Computed values

| crystal | space group | case | lab value | theory | remark | result |
|---|---|---|---|---|---|---|
| Si | Cmcm, no. 63 | - | Si (Fd-3m): volume = 20.02 Å³/atom (diffraction) | optB88-vdW | - | volume per atom 16 Å3/atom |
| W2ZnCaO8 | I-4, no. 82 | - | - | GGA-PBEsol | - | volume per atom 12 Å3/atom |
| Ga2Hg2S3Te | P3m1, no. 156 | at a pressure of 1 GPa | - | DFT-LDA | - | volume per atom 24 Å3/atom |
| SiGe | Fmmm, no. 69 | at a pressure of 2 GPa | - | M06-SX | - | calculated lowest direct band-gap energy E_dir 0.455 eV |
| ZnCa2Sr | P4/mmm, no. 123 | - | - | GGA-PBEsol | - | electronic density of states near the Fermi level (within about 0.2 eV) 0.980 states/eV per atom; Fermi-surface average of vF 3.396 10⁵ m/s; ħω_p (directional average) 3.606 eV; intraband plasma energy for polarisation parallel to the basal plane 3.507 eV; ħω_p,c 3.795 eV; ⟨ρλ⟩ (orientational average) 18.96 10⁻¹⁶ Ω m² |
| Co2ZnSn | Fm-3m | +1.6% biaxial strain in the (110) plane | - | HSE | - | magnetization M 0.9 μB per atom |
| GaZnCu6 | P-6m2, no. 187 | - | - | GGA-PBEsol | - | volume per atom 12 Å3/atom |
| Ba2HFI2 | P-4m2, no. 115 | - | - | vdW-DF2 | without LO-TO splitting | maximum zone-center phonon frequency (no LO-TO splitting) 755 cm-1 |